Crystal & Symmetry & System & lab value & Theory & Remark & Result \\
\hline
orthorhombic ordered Ga$_{0.5}$Al$_{0.5}$As & Pmn2$_{1}$ & Si atom occupying an As lattice site (next to 3 Al and 1 Ga), 1 in 16 & - & PBE & - & theoretical width of the largest electronic gap close to E$_{F}$ 0.893 eV; theoretical highest occupied to lowest unoccupied eigenvalue gap 0.000 eV \\
Mg3Zn2O5 & C2/m & (100) surface, 8.7 Å film & - & PBE & - & mean NN distance 1.998 Å; slab thickness between the outermost nuclei 7.814 Å; shortest interatomic distance 1.877 Å \\
V4MoWO16 & C2 & - & - & LAK & - & m$_{h}$* (harmonic average over directions) 1.927 mₑ; excess enthalpy over a mechanical mixture of Cmm2 V$_{2}$WO$_{8}$ and Cmm2 V$_{2}$MoO$_{8}$ 1.085 meV/atom \\
Mn2FeNi & P4/mmm & (110) surface, 8.0 Å film & - & r2SCAN & doubtful & work function Φ 4.40 eV \\
(110) cubic BiInIr surface & F$\bar{4}$3m & 11.4 Å film & - & LDA & - & work function Φ 4.62 eV \\
moncheite (PtTe$_{2}$) & - & - & - & vdW-DF-cx & doubtful & electronic density of states near the Fermi level (within about 0.4 eV) 0.381 states/eV per atom \\
SnSb2Te4 & - & In substituting for Sn in a sheet, 1 in 4 & - & PET-OMat-S (machine-learned potential) & - & substitution energy E$_{sub}$ 0.00 eV \\
(110) GaSb surface & - & 8.8 Å film & - & revPBE & doubtful: it includes the strain energy of another functional's geometry & surface energy per unit area 0.36 J/m^2 \\
orthorhombic AlGaInAs$_{3}$ & Imm2 & neutral Al antisite on the Ga site, 30-atom cell & - & PBEsol & - & average outward displacement of the defect's nearest neighbors 0.001 Å; maximum host-atom displacement Δr$_{max}$ 0.005 Å \\
HfZrN & Pmn21 & (100) surface, 6.6 Å film & - & PBE & - & mean NN distance 2.138 Å; slab thickness between the outermost nuclei 4.740 Å; shortest interatomic distance 2.046 Å \\
monoclinic ordered AlP$_{0.5}$As$_{0.5}$ & Pm & - & - & r2SCAN & - & lattice parameter along the a axis 6.825 Å; length of lattice vector b 3.941 Å; c-axis length 9.649 Å \\
cubic Ru$_{4}$Mn$_{8}$Si$_{3}$Ge & P$\bar{4}$3m & - & - & PBEsol & doubtful & formation energy from the elements -0.34 eV/atom \\
trigonal CuScTe$_{2}$ & P3m1 & - & - & RPBE & doubtful: it includes the strain energy of another functional's geometry & formation energy from the elements -0.69 eV/atom \\
rhombohedral ordered Ta$_{0.5}$Nb$_{0.5}$C & R$\bar{3}$m & neutral Ta vacancy, 28-atom cell, from the pure elements & - & PBEsol & - & defect formation energy 4.56 eV \\
wurtzite AlN & P63mc & (11-20) surface, 7.8 Å film & - & r2SCAN+D4 & - & surface energy per unit area 2.73 J/m^2 \\
(100) tetragonal NbSiAs surface & P4/nmm & 10.5 Å film & - & r2SCAN & - & work function Φ 4.47 eV \\
Mg3ZnS4 & Pm-3m & Ag substituting for Zn, 1 in 4 & - & PBEsol & - & lattice parameter along the a axis 5.151 Å; mean dopant-site bond length (CN = 6) 2.666 Å; change in cell volume per atom 0.671 % \\
PbGe3 & P-4m2 & neutral Ge vacancy (next to 4 Ge), 32-atom cell, Ge-rich & - & SevenNet-l3i5 (machine-learned potential) & - & defect formation energy 0.70 eV \\
cubic ZnRbH$_{3}$ & Pm$\bar{3}$m & - & - & PBEsol & - & lattice parameter along the a axis 3.894 Å; mass density 4.329 g/cm^3; mean NN distance 2.108 Å; mean separation ⟨d⟩ between zinc and its 6 closest neighbors 1.947 Å \\
InSb & - & (110) film, about 9 Å thick & - & PBEsol & - & theoretical bandgap 0.69 eV \\
zinc-blende AlP & F$\bar{4}$3m & Se atom occupying a P lattice site, 1 in 27 & undoped AlP (F-43m): band gap 2.45 eV (300 K, indirect absorption edge) & PBEsol & - & theoretical width of the largest electronic gap close to E$_{F}$ 1.471 eV; theoretical highest occupied to lowest unoccupied eigenvalue gap 0.000 eV \\
orthorhombic ZnCd$_{3}$Te$_{2}$Se$_{2}$ & Cmm2 & - & - & SevenNet-0 (machine-learned potential) & - & bulk elastic modulus 41 GPa \\
BaSrF4 & R-3m & K substituting for Ba, 1 in 4 & - & WC & - & largest local spin magnetic moment μ$_{spin}$ 0.093 μ_B \\
YSc2N3 & I4/mmm & - & - & SevenNet-l3i5 (machine-learned potential) & - & lowest zone-center optical phonon frequency (negative if imaginary) 166.4 cm-1 \\